We ran DFT (PBE) on NTi [P6<sub>3</sub>/mmc, hexagonal] (remark: doubtful: it includes the strain energy of another functional's geometry) and found that its formation energy from the elements is -1.63 eV atom⁻¹. Measurements on NTi (B1, Fm-3m) find a formation enthalpy of -336.2 kJ/mol (298 K).

We ran RPBE on hexagonal MoP (remark: doubtful: it includes the strain energy of another functional's geometry) and found that its formation energy from the elements is -0.62 eV atom⁻¹.

We ran revPBE+D3(BJ) on AlH3 [R-3c] (remark: doubtful: it includes the strain energy of another functional's geometry) and found that its formation energy from the elements is 0.02 eV atom⁻¹. In experiments on it, the formation enthalpy is -12 kJ/mol (hexagonal, 298.15 K).

When a two-dimensional crystal of BrOTi [Pmmn, orthorhombic] (layer count 1) is calculated with SevenNet-l3i5 (machine-learned potential) (remark: doubtful: it includes the strain energy of another functional's geometry), the formation energy from the elements is -2.20 eV atom⁻¹.

We ran DFT (PBEsol) on MoO<sub>6</sub>S<sub>3</sub>W<sub>2</sub> [Cmmm, orthorhombic] and found that its formation energy from the elements is -1.20 eV atom⁻¹.

When SnGeO4 [P21/c] is calculated with DFT (PBEsol), the formation energy from the elements is -1.62 eV atom⁻¹.

When InO<sub>6</sub>Ti<sub>3</sub> [R3, rhombohedral] is calculated with MACE-MPA-0 (machine-learned potential), the formation energy from the elements is -2.68 eV atom⁻¹.

We ran DFT (PBEsol) on Cu<sub>3</sub>SrZn<sub>2</sub> [P6/mmm, hexagonal] and found that its formation energy from the elements is -0.13 eV atom⁻¹.

When FeRu3 [Pm-3m] is calculated with revPBE (remark: doubtful: it includes the strain energy of another functional's geometry), the formation energy from the elements is 0.18 eV atom⁻¹.

When a two-dimensional crystal of Pt<sub>2</sub>SSe<sub>2</sub>Te [P3m1, trigonal] (layer count 1) is calculated with vdW-DF-cx (remark: doubtful: it includes the strain energy of another functional's geometry), the formation energy from the elements is -0.27 eV atom⁻¹.

We ran MACE-MPA-0 (machine-learned potential) on W3ReS6Se2 [Cm] (remark: doubtful: it includes the strain energy of another functional's geometry) and found that its formation energy from the elements is -0.62 eV atom⁻¹.

We ran DFT (r2SCAN) on HfO<sub>8</sub>TiV<sub>2</sub> [P2, monoclinic] (remark: doubtful: it includes the strain energy of another functional's geometry) and found that its formation energy from the elements is -3.08 eV atom⁻¹.

When AsSbSeTe<sub>2</sub> [Imm2, orthorhombic] is calculated with PET-OMAD-S (machine-learned potential), the formation energy from the elements is 0.02 eV atom⁻¹.

When a two-dimensional crystal of PtS<sub>2</sub>Se<sub>2</sub>Sn is calculated with DFT (PBEsol), the formation energy from the elements is -0.42 eV atom⁻¹.

We ran DFT-LDA on GeSb<sub>2</sub>Se<sub>4</sub> [R-3m, rhombohedral] (remark: doubtful: it includes the strain energy of another functional's geometry) and found that its formation energy from the elements is -0.05 eV atom⁻¹.

When TaNb2N3 [R32] is calculated with DFT (PBE), the formation energy from the elements is -1.14 eV atom⁻¹.

We ran DFT (PBE) on a two-dimensional (2D) nanosheet of WReSn<sub>2</sub>S<sub>8</sub> and found that its formation energy from the elements is -0.26 eV atom⁻¹.

We ran DFT (PBE) on Co4Mn3WP4 [Pm] and found that its formation energy from the elements is -0.60 eV atom⁻¹.

When MgZnO2 [R-3m] is calculated with DFT (PBE) (remark: doubtful: it includes the strain energy of another functional's geometry), the formation energy from the elements is -2.01 eV atom⁻¹.

We ran DFT-LDA on Y4SeSTe4 [Imm2] and found that its formation energy from the elements is -1.43 eV atom⁻¹.

When quartz-type GaO<sub>4</sub>P is calculated with DFT (PBE), the formation energy from the elements is -2.12 eV atom⁻¹. In experiments on it, the formation enthalpy is -1413 kJ/mol (trigonal).

We ran DFT (PBEsol) on CoFe [Imma] and found that its formation energy from the elements is -0.01 eV atom⁻¹.

We ran DFT (PBE) on Al<sub>2</sub>LaLuO<sub>6</sub> [R3, rhombohedral] and found that its formation energy from the elements is -3.30 eV atom⁻¹.

When a two-dimensional crystal of Ga<sub>3</sub>In<sub>3</sub>S<sub>2</sub>Se<sub>4</sub> [Cm, monoclinic] (layer count 1) is calculated with PBE+D3(BJ), the formation energy from the elements is -0.47 eV atom⁻¹.

When GeHfO<sub>8</sub>SiZr [I-4, tetragonal] is calculated with SevenNet-l3i5+D3(BJ) (machine-learned potential), the formation energy from the elements is -2.89 eV atom⁻¹.

When NiPtSi<sub>2</sub> [Pmc2<sub>1</sub>, orthorhombic] is calculated with DFT (r2SCAN), the formation energy from the elements is -0.58 eV atom⁻¹.

When ordered Sn<sub>0.125</sub>Si<sub>0.875</sub>C [Cm, monoclinic] is calculated with LAK (remark: doubtful: it includes the strain energy of another functional's geometry), the formation energy from the elements is -0.09 eV atom⁻¹.

We ran DFT (PBEsol) on CoTi [Pm-3m, cubic] and found that its formation energy from the elements is -0.41 eV atom⁻¹. In the lab, it shows a formation enthalpy of -0.428 eV/atom (298 K, direct synthesis calorimetry).

When B<sub>2</sub>CLuNi<sub>2</sub> [I4/mmm, tetragonal] is calculated with DFT (PBE), the formation energy from the elements is -0.52 eV atom⁻¹.

When Hf<sub>2</sub>S<sub>3</sub>Se<sub>5</sub>Sn<sub>2</sub> [Pm, monoclinic] is calculated with SevenNet-0 (machine-learned potential) (remark: doubtful: it includes the strain energy of another functional's geometry), the formation energy from the elements is -0.89 eV atom⁻¹.

When Ge<sub>2</sub>N<sub>8</sub>SiSn<sub>3</sub> [Pm, monoclinic] is calculated with DFT-LDA (remark: doubtful: it includes the strain energy of another functional's geometry), the formation energy from the elements is -0.26 eV atom⁻¹.

When AlO<sub>4</sub>Ta [Cmc2<sub>1</sub>, orthorhombic] is calculated with DFT (r2SCAN), the formation energy from the elements is -2.95 eV atom⁻¹.